Q: What does revTPSS give for cubic TiRuFeGe (#216) (-1.5% uniaxial strain along [001])?
A: The calculated energy gap is 0.17 eV.

Q: What does HSE06 give for Ga2S3 (R-3c)?
A: The calculated energy gap is 1.53 eV.
When Ga2S3 (Cc) is measured, the band gap is 3.2 eV.

Q: What does AM05 give for tetragonal SrCdZn (#129)?
A: The calculated energy gap is 0.00 eV.

Q: What does LDA give for Cs3PS3 (R3m) (-0.75% uniaxial strain along [1-100])?
A: The calculated energy gap is 2.23 eV.

Q: What does HSE06 give for hexagonal Ti2PtPdGa2 (#187) (at 4 GPa)?
A: The calculated energy gap is 0.00 eV.

Task: estimate the HSE06 result for cubic inverse perovskite Sr3GeO.
Answer: calculated energy gap 0.26 eV

Q: What does HSE06 give for tetragonal AgAu2In (#123)?
A: The calculated energy gap is 0.00 eV.

Task: estimate the HSE06 result for tetragonal MgVGe (#129).
Answer: calculated energy gap 0.00 eV

Q: What does r2SCAN+D3(BJ) give for trigonal SiP (#164) (-2% biaxial strain in the (0001) plane)?
A: The calculated energy gap is 0.71 eV.
Experimentally, unstrained SiP (Cmc21) has a band gap of 1.71 eV.

Q: What does HSE06 give for Ta2GaC MAX phase (#194) (-1.2% biaxial strain in the (0001) plane)?
A: The calculated energy gap is 0.00 eV.

Q: What does rVV10 give for alpha-As2Te3 (#12) (-4.5% uniaxial strain along [001])?
A: The calculated energy gap is 0.35 eV.
As measured, unstrained As2Te3 (C2/m) has a band gap of 1.0 eV (298 K).

Q: What does AM05+SOC give for Mg2In (Pmmn)?
A: The calculated energy gap is 0.00 eV.
Experimentally, Mg2In (P-62m) has a band gap of 0 eV (a metal, no gap).

Q: What does HSE03 give for Al3BN2As2 (Cm)?
A: The calculated energy gap is 0.35 eV.

Q: What does HSE06 give for tetragonal PrSeF (#129)?
A: The calculated energy gap is 1.71 eV.

Q: What does sX-LDA give for 2H-InAs (-1.5% biaxial strain in the (0001) plane)?
A: The calculated energy gap is 0.16 eV.
In experiments on InAs (wurtzite, P63mc), the band gap is 0.48 eV (nanostructure, 10 K, polarized photocurrent spectroscopy).

Q: What does r2SCAN give for tetragonal Ba4CaS5 (#139)?
A: The calculated energy gap is 2.49 eV.

Q: What does HSE06 give for monoclinic CaPb2MoO6 (#12)?
A: The calculated energy gap is 2.28 eV.

Q: What does SCAN give for beta-HgS (F-43m) (+1% uniaxial strain along [001], other dimensions held)?
A: The calculated energy gap is 0.00 eV.
Measurements on HgS (F-43m) find an optical gap of 0.54 eV (film, absorption edge from transmission and reflection).

Q: What does HSEsol give for ScY3Ag2 (P4/mmm) (on the lattice of LaY3Ag2)?
A: The calculated energy gap is 0.00 eV.

Task: estimate the DSH result for tetragonal LuInOSe2 (#129).
Answer: calculated energy gap 1.59 eV

Task: estimate the SOGGA11-X result for monoclinic InAlGaP3 (#9).
Answer: calculated energy gap 4.08 eV

Task: estimate the HSE06 result for tetragonal FrTl2NbS4 (#121) (+1.6% uniaxial strain along [110]).
Answer: calculated energy gap 3.32 eV

Task: estimate the r2SCAN result for CuAlW2O8 (C2/c).
Answer: calculated energy gap 0.98 eV

Q: What does GW (G₀W₀@r2SCAN) give for orthorhombic In3AlAs2Sb2 (#25) (+1% uniaxial strain along [010])?
A: The calculated energy gap is 0.46 eV.

Q: What does B1WC give for orthorhombic GaAl2As3 (#31)?
A: The calculated energy gap is 2.13 eV.

Q: What does r2SCAN+D3(BJ) give for cubic YCu4Ag (#216)?
A: The calculated energy gap is 0.00 eV.

Q: What does r2SCAN give for monoclinic KAuI2 (#12)?
A: The calculated energy gap is 3.23 eV.

Task: estimate the LDA (VWN) result for cubic Cu3Ge (#221).
Answer: calculated energy gap 0.00 eV

Task: estimate the r2SCAN result for cubic KSbF6 (#225).
Answer: calculated energy gap 6.45 eV

Q: What does HSE06 give for rhombohedral Ga5PN3Sb (#160)?
A: The calculated energy gap is 0.00 eV.

Task: estimate the B3LYP result for rhombohedral MgCdSe2 (#160).
Answer: calculated energy gap 2.61 eV

Q: What does HSE06 give for tetragonal CdMgSSe (#115)?
A: The calculated energy gap is 2.72 eV.